Simulation summary

1. GdZrTc4 (P-3m1): r2SCAN (remark: the magnetic order is undecided) maximum on-site magnetic moment 7.12 Bohr magnetons, magnetic polarization J 0.00 T, spin polarization ratio at the Fermi energy (absolute value) 0.0 %, min(E_non-FM) − EFM -1 meV per magnetic atom
2. Mn2Fe2Ir4B (P4/mmm): r2SCAN maximum on-site magnetic moment 3.25 Bohr magnetons, magnetic polarization J 0.00 T, spin polarization ratio at the Fermi energy (absolute value) 0.0 %, min(E_non-FM) − EFM -93 meV per magnetic atom
3. BiCrO3 (C2/c): PBE maximum on-site magnetic moment 2.31 Bohr magnetons, magnetic polarization J 0.00 T, min(E_non-FM) − EFM -45 meV per magnetic atom; vs lab value: ordered moment 2.55 μB (for Cr, by neutron diffraction), saturation moment per atom 0.01 μB (in a saturating field, approximate weak net moment of antiferromagnet, below 120 K)
4. CaLaMn2O6 (P2_1/m): r2SCAN maximum on-site magnetic moment 2.98 Bohr magnetons, magnetic polarization J 0.73 T, spin polarization ratio at the Fermi energy (absolute value) 100 %, min(E_non-FM) − EFM 20 meV per magnetic atom; vs lab value: La0.5Ca0.5MnO3 (alloy, Pnma): ordered moment 4.16 μB (for Mn, 9 K, kinetically arrested ferromagnetic phase, field-cooled in 7 T, neutron diffraction)